3C-silicon carbide in F-43m; DFT (LDA); calculated VBM–CBM gap 1.31 eV; vs experiment: band gap 2.3 eV